Computed values

Fe<sub>3</sub>Ge in Pm-3m by PBEsol => volume 11 Å³/atom [observed: Fe3Ge (P63/mmc): volume = 12.21 Å³/atom (diffraction)]
VAu<sub>3</sub> in P4/mmm by LDA (remark: not the ground state; doubtful) => volume 16 Å³/atom
4Hb-tantalum disulfide in P6<sub>3</sub>/mmc by HSE06+D3(BJ) => density of states within about 0.4 eV of the Fermi level 0.405 states/eV per atom
VRuCoSi<sub>3</sub> in R3m, under 6 GPa pressure by PBEsol => volume 13 Å³/atom
Hf<sub>3</sub>TiGa<sub>4</sub>Sb<sub>4</sub> in I4mm by PBEsol => bulk modulus 100 GPa
ZrAlC<sub>2</sub> in P4/mmm by PBEsol => elastic Debye temperature 670.0 K
Ge<sub>3</sub>S<sub>2</sub>Se in Cmcm by HSE06 => calculated band gap 0.6 eV
Sr<sub>2</sub>PtSe in R-3m by r²SCAN (remark: doubtful: two programs disagree under PBEsol) => density 6.225 g/cm³
SrGeN<sub>2</sub> in I-42d by GLLB-SC => calculated smallest direct gap 4.562 eV
Cu<sub>3</sub>Sn in Pm-3m by r²SCAN => electron-phonon coupling constant λ 0.299, electrons' mean free path at 300 K 15.33 nm
Sb<sub>4</sub>Se<sub>3</sub> in R-3m, +2% [1-100] uniaxial strain by LDA => energy relative to the unstrained cell 2.025 meV/atom, uniaxial stress, positive in tension 1.224 GPa
Al<sub>2</sub>BP<sub>3</sub> in I-4m2 by LDA => hole mass (harmonic mean over directions) 0.333 m_e
K<sub>4</sub>H<sub>2</sub>ClBr in P2/m, ε<sub>biax</sub> = +1.5% in the (001) plane by HSE06 => volume 30 Å³/atom
KSr<sub>2</sub>InBr<sub>6</sub> in R3 by HSE06 => volume 40 Å³/atom
BaSrLaCa<sub>3</sub> in I4/mmm by HSE12s => density of states within about 0.4 eV of the Fermi level 1.326 states/eV per atom, energy of mixing from BaSr2Ca3 and BaLa2Ca3 in the P4/mmm structure 26.16 meV/atom
FeO (iron(II) oxide) in P4<sub>2</sub>/mmc by r²SCAN (remark: not the ground state; doubtful: the cell isn't fully relaxed) => volume 10 Å³/atom [observed: FeO (R-3m): volume = 10.07 Å³/atom (8 K, diffraction)]